Task: estimate the PBE0 result for stibnite (antimony sulfide) (geometry: r2SCAN-rVV10).
Answer: calculated energy gap 2.44 eV
Experimentally, it has a band gap of 1.7 eV (0 K).

Task: estimate the HSE06+D3 result for chalcopyrite copper indium telluride.
Answer: C33 72.7 GPa, C44 30.5 GPa and C66 30.7 GPa

Task: estimate the RPBE result for rubidium titanyl arsenate (space group #33).
Answer: E_f -1.99 eV per atom

Task: estimate the rVV10 result for cubic antiperovskite MgNi3C.
Answer: longitudinal sound speed 6.16 km/s, transverse sound velocity v_t 2.83 km/s and θ_D 411 K
Experimentally, it has a Debye temperature of 287 K (cubic antiperovskite, ceramic, calorimetric, specific heat at 8 T).